C₁₈H₁₀Cl₂O₂S₂ (space group P-1)
functional: rVV10
cell volume per atom: 10.9 Å³/atom
experiment: volume 11.20 Å³/atom (130 K, diffraction)

ZnBi2O6 (space group C2)
functional: DFT-LDA
remark: doubtful: it includes the strain energy of another functional's geometry
E_f: -1.17 eV/atom

LiScSe₂ (space group P3m1)
functional: HSEsol
calculated band gap E_g: 2.26 eV

Hg₄SnSe₂Te₃ (space group R3m)
functional: PET-OMAD-S (machine-learned potential)
E_f: -0.13 eV/atom

MgIr₂Pb₂ (space group Pmmn)
functional: hybrid DFT (HSE06)
remark: doubtful: it includes the strain energy of another functional's geometry
E_f: -0.06 eV/atom

C28F14S2 (space group P-1)
functional: rVV10
frequency of the lowest Γ-point optical mode (negative values denote imaginary frequencies): 26.30 cm-1

wurtzite boron phosphide, shear strain of +6.75% between the [1-100] and [11-20] directions
functional: PET-OMat-S (machine-learned potential)
strain energy per atom: 26.42 meV atom⁻¹
shear stress τ: 10.60 GPa

PbPr₂Sc₂O₇ (space group I4/mmm), under an applied pressure of 4 GPa
functional: DFT (r2SCAN)
maximum site-projected spin moment: 1.810 μB